Calculated properties

Ge2Ni11Te4 [P4mm], at 4 GPa
functional: rVV10
lattice parameter a: 3.706 Å
c-axis length: 18.84 Å
crystallographic density Dx: 8.348 g cm⁻³
average distance from each atom to its closest neighbor: 2.514 Å
shortest Ni–neighbor distance in the first coordination shell: 2.502 Å
longest Ni–X distance (X = first-shell neighbor): 2.671 Å

Bi2BrNdO4 [P4/mmm]
functional: DFT (PBE)
lattice parameter a: 3.968 Å
c-axis length: 9.407 Å
crystallographic density Dx: 7.915 g cm⁻³
average distance from each atom to its closest neighbor: 2.450 Å
measured: a = 3.928, c = 9.219 Å (diffraction)